Simulation summary

SnSiO4 in Cmmm, +1.5% biaxial strain in the (010) plane, other dimensions held by r²SCAN+rVV10 → calculated Eg (direct) 2.602 eV
matlockite-type BaFBr by HSE06@PBE → calculated Eg (direct) 6.044 eV; vs observed: band gap 8.3 eV (excitation spectrum threshold)
Ba2ZrTiO6 in No. 123, at 4 GPa by HSE03 → calculated Eg (direct) 3.700 eV
ordered Ca0.5Sr0.5O2 in No. 97 by DFT-HSE06 → calculated Eg (direct) 4.958 eV
Li2TaNbO6 in No. 148, uniaxially strained by -0.5% along [11-20] by revPBE → calculated Eg (direct) 3.006 eV
AlBN2 in No. 25 by HSE06@PBE → calculated Eg (direct) 4.210 eV
Hf3ZrSe4Te4, isolated sheet, ε_biax = +3% in plane by DFT-PBE → calculated Eg (direct) 0.180 eV
Cd4SSeTe2 in No. 156, uniaxially strained by -1% along [0001] by DFT-HSE06 → calculated Eg (direct) 0.783 eV
willemite-II Si3N4 in I-43d by PBE0@PBE → calculated Eg (direct) 6.382 eV; vs observed: Si3N4 (c (cubic), Fd-3m): band gap 4.8 eV
YIn2GaO6 in No. 146, uniaxially strained by +2% along [1-100] by DFT-HSE06 → calculated Eg (direct) 3.587 eV
CaSrSn2O6 in No. 123 by RPBE → calculated Eg (direct) 1.526 eV
ordered Zr0.5Ti0.5Se2 in No. 59 by HSEsol (remark: doubtful: the step to a band edge, which was taken from another method's bands, may not hold here) → calculated Eg (direct) 0.943 eV
ordered Hf0.5Zr0.5O2 in No. 115, -2% biaxial strain parallel to (001) by GW (G₀W₀@PBE) → calculated Eg (direct) 6.145 eV
Ti3Pt3Ge2Si in No. 156, +1% biaxial strain parallel to (0001) by DFT (LDA) → calculated Eg (direct) 1.262 eV
ordered Sn0.5Ge0.5O in No. 99 by HSE06@PBE → calculated Eg (direct) 2.488 eV
PbGePAs in R3m by rev-vdW-DF2 → calculated Eg (direct) 0.274 eV
cubic strontium titanate, uniaxially strained by -2.4% along [110] by GW (G₀W₀@LDA) → calculated Eg (direct) 3.619 eV; vs observed: unstrained SrTiO3 (Pm-3m): smallest direct gap 3.85 eV (spectroscopic ellipsometry at room temperature)
InAlGa2O6 in No. 8 by DFT-PBEsol → calculated Eg (direct) 2.158 eV
MgCd2O3 in No. 164, -1% biaxial strain parallel to (0001) by HSE06@PBE → calculated Eg (direct) 1.892 eV
InZnSiN3 in Cc, +2.4% biaxial strain in the (001) plane, other dimensions held by DFT-PBEsol → calculated Eg (direct) 1.674 eV
indium phosphide, +3% biaxial strain parallel to (001) by GW (G₀W₀@PBE) → calculated Eg (direct) 0.843 eV; vs observed: unstrained InP (zincblende, F-43m): band gap 1.42 eV (0 K)
MgZnAl4O8 in No. 216, uniaxially strained by -3% along [001] by PBE0@PBE → calculated Eg (direct) 6.946 eV
niobium oxyphosphate in No. 9 by r²SCANh (remark: doubtful: the cell's symmetry or starting geometry may have kept it from a lower structure) → calculated Eg (direct) 3.942 eV
spinel CdY2Se4, shear strain of +2.25% between the [110] and [001] directions by HSE06@PBE → calculated Eg (direct) 1.434 eV
ordered Mg0.25Cd0.75Se in No. 38, under uniaxial strain of +3% in the [100] direction, other dimensions fixed by DFT-r2SCAN → calculated Eg (direct) 1.343 eV
Sb2O3 in Fdd2 by revPBE+D3(BJ) → calculated Eg (direct) 2.934 eV; vs observed: Sb2O3 (orthorhombic, Pccn): optical gap 3.3 eV
cristobalite-type boron phosphate by DFT-PBEsol → calculated Eg (direct) 7.589 eV
Mg2Cd3STe4 in No. 8 by DFT (LDA) → calculated Eg (direct) 0.991 eV
Ge2ZrSiO6 in No. 25 by DFT-HSE06 → calculated Eg (direct) 3.390 eV
Y3C2Br in No. 164 by optB88-vdW → calculated Eg (direct) 0.270 eV
beta-tridymite silica in No. 194, uniaxially strained by +1.2% along [11-20] by LAK → calculated Eg (direct) 5.579 eV; vs observed: unstrained SiO2 (P42/mnm): optical gap 8.75 eV (single crystal, 290 K, optical absorption threshold)
LiPS3 in No. 12, uniaxially strained by -1% along [010] by HSE06@PBE → calculated Eg (direct) 3.158 eV